First-principles data

DSH gives Sr4TeSe3 (P4/mmm) a calculated lowest direct band-gap energy E_dir of 3.399 eV. HSE06 gives RbCu4S3 (P4/mmm) (on the lattice of KCu4S3) (remark: doubtful: the average over energy may be far from the value at the Fermi level itself, and can even change the other way) an electronic density of states near the Fermi level (within about 0.2 eV) of 0.339 states/eV per atom. SevenNet-0 (machine-learned potential) predicts that monoclinic MgGa₂Te₂Se₂ (No. 5) has a volume per atom of 29.3 Å³ per atom. LDA predicts that trigonal SnGe₃ (No. 156) (uniaxially strained by -1% along [112̄0]) has a volume per atom of 24.9 Å³ per atom. In the lab, BeCl2 (Ibam) shows a volume of 22.58 Å³/atom (diffraction). r²SCAN+rVV10 gives alpha-BeCl₂ a volume per atom of 21.5 Å³ per atom. PBEsol predicts that hexagonal Hf₃IrAl₃Si₂ (No. 189) has a room-temperature resistivity of 127.5 μΩ·cm. HSE06 predicts that rhombohedral CaCd₂ZnSe₄ (No. 160) (external pressure of 2 GPa) has a change in cell volume of -3.904 %. PBEsol predicts that TiTa2Sb (Ama2) has a lowest Γ-point phonon frequency excluding acoustic modes (imaginary reported as negative) of 74.31 cm-1. PBEsol on HSE06 bands+SOC predicts that chalcopyrite GaAlP₂ ((001) in-plane biaxial strain of -1.5%) has an isotropically averaged electron mobility μ_e at 300 K of 401.9 cm² V⁻¹ s⁻¹, a directionally averaged electron mobility in the plane of the applied strain at T = 300 K of 329.4 cm² V⁻¹ s⁻¹, an electron drift mobility at 300 K, perpendicular to the strain plane of 547.0 cm² V⁻¹ s⁻¹, a one-third of the trace of the hole mobility tensor at 300 K of 235.1 cm² V⁻¹ s⁻¹, a mean mobility of holes parallel to the strained plane at 300 K of 244.3 cm² V⁻¹ s⁻¹ and a hole mobility μ_h normal to the plane of strain at 300 K of 216.7 cm² V⁻¹ s⁻¹. r2SCAN gives ilmenite-type ZnSnO₃ (No. 148) a static relative permittivity of 13.8. LDA gives monoclinic Li₂Ga₂Se₃Te (No. 5) an orientationally averaged effective hole mass (harmonic average) of 0.395 m0. PBEsol gives Sc2ZrAlC (P4/mmm) an electronic density of states near the Fermi level (within about 0.2 eV) of 0.392 states/eV per atom, a Hill shear modulus of 94.09 GPa, an isotropic Young's modulus in the Voigt–Reuss–Hill (VRH) scheme of 223.7 GPa, a C11 of 255.8 GPa, a C12 of 43.16 GPa and a C13 of 45.42 GPa.